Simulation summary

Crystal & Space group & Case & experiment & Theory & Remark & Highest zone-center phonon frequency [cm-1] \\
\hline
Mg3Cu4S5Se2 & R3m & - & - & r²SCAN & without LO-TO splitting & 376 \\
CdI2-type SiS2 & P-3m1 & +2.25% uniaxial strain along [11-20], other dimensions held & unstrained SiS2 (bulk chain structure of edge-sharing tetrahedra, Ibam): highest zone-centre phonon 630 cm⁻¹ (Raman) & optB88-vdW & without LO-TO splitting & 539 \\
Zn$_{2}$GeO$_{4}$ & Cmmm & - & Zn2GeO4 (R-3): highest zone-centre phonon 802 cm⁻¹ (micro-Raman) & PBE0 & without LO-TO splitting & 754 \\
Ba$_{2}$Tl$_{2}$O$_{5}$ & Ima2 & +2.4% biaxial strain in the (001) plane & - & N12 & without LO-TO splitting & 527 \\